Experiment gives ZrO2 (Fm-3m) a volume of 11.34 Å³/atom (diffraction).
Task: estimate the revPBE result for cubic zirconium oxide [Fm-3m, #225].
Answer: volume 11 Å³/atom

Q: What does GGA-PBE give for Al2NP [P3m1, #156]?
A: The volume is 15 Å³/atom.

Task: estimate the PET-OMat-S (machine-learned potential) result for NbW2VSi5 (niobium tungsten vanadium silicide) [Cm, #8].
Answer: volume 14 Å³/atom

Q: What does GFN1-xTB (tight binding) give for zinc-blende Si0.5Ge0.5?
A: The volume is 23 Å³/atom.

Task: estimate the PET-MAD-S 1.6 (machine-learned potential) result for SnGe6C [P3m1, #156] (+1% uniaxial strain along [0001]).
Answer: volume 21 Å³/atom

Task: estimate the GGA-PBE result for Pr3GaC (praseodymium gallium carbide) [Pm-3m, #221].
Answer: volume 24 Å³/atom

Task: estimate the GGA-PBE result for CdSnO2 (cadmium tin oxide) [P4/mmm, #123].
Answer: volume 15 Å³/atom

Task: estimate the GGA-PBEsol result for Ba2ZrTiO6 (barium zirconium titanium oxide) [P4/mmm, #123].
Answer: volume 14 Å³/atom

Task: estimate the GGA-PBEsol result for PtPdNi2Ge4 (platinum palladium nickel germanide) [Pm, #6] (-1.2% uniaxial strain along [010]).
Answer: volume 15 Å³/atom

Q: What does r²SCAN+D3(BJ) give for WReS4 (tungsten rhenium sulfide) [Cm, #8] (-1.5% biaxial strain in the (100) plane)?
A: The volume is 17 Å³/atom.

In experiments on PtGe (Pnma), the volume is 16.14 Å³/atom (diffraction).
Q: What does GGA-PBE give for MnP-type platinum monogermanide [Pnma, #62]?
A: The volume is 17 Å³/atom.

Q: What does SevenNet-0 (machine-learned potential) give for ordered Sc0.5In0.5N [R-3m, #166]?
A: The volume is 12 Å³/atom.

As measured, LaScO3 (Pnma) has a volume of 13.31 Å³/atom (diffraction).
Q: What does GGA-PBE give for cubic perovskite lanthanum scandium oxide?
A: The volume is 13 Å³/atom.

Q: What does GGA-PBEsol give for TiSi [Cmmm]?
A: The volume is 14 Å³/atom.

Q: What does GGA-PBE give for HfMoGe2 [Immm]?
A: The volume is 17 Å³/atom.

Q: What does GGA-PBE give for Ti4C3N [R-3m] (-2.25% biaxial strain in the (0001) plane)?
A: The volume is 10 Å³/atom.

Q: What does GGA-PBE give for intermetallic IrCo2Ni [P3m1, #156]?
A: The volume is 12 Å³/atom.

Task: estimate the SevenNet-0 (machine-learned potential) result for ordered InTe0.5S0.5 [R-3m, #166].
Answer: volume 27 Å³/atom

Q: What does PET-MAD-S 1.6 (machine-learned potential) give for MgCd5Se5Te [Cm, #8]?
A: The volume is 29 Å³/atom.

Q: What does GGA-PBE give for CaHoFe4Ge4 (calcium holmium iron germanide) [P4/mmm, #123]?
A: The volume is 16 Å³/atom.

Task: estimate the PBE+D3(BJ) result for TiSeTe [P-6m2, #187].
Answer: volume 23 Å³/atom

Task: estimate the GGA-PBE result for TaHfN (tantalum hafnium nitride) [P4/nmm, #129].
Answer: volume 15 Å³/atom

As measured, unstrained Sr2ZnMoO6 (I4/m) has a volume of 12.46 Å³/atom (diffraction).
Q: What does GGA-PBEsol give for cubic Sr2ZnMoO6 (+0.75% biaxial strain in the (110) plane)?
A: The volume is 12 Å³/atom.

Experiment gives unstrained Mg (P63/mmc) a volume of 23.79 Å³/atom (diffraction).
Q: What does MEAM (force field) give for hcp Mg [P63/mmc] (-3.6% biaxial strain in the (11-20) plane)?
A: The volume is 22 Å³/atom.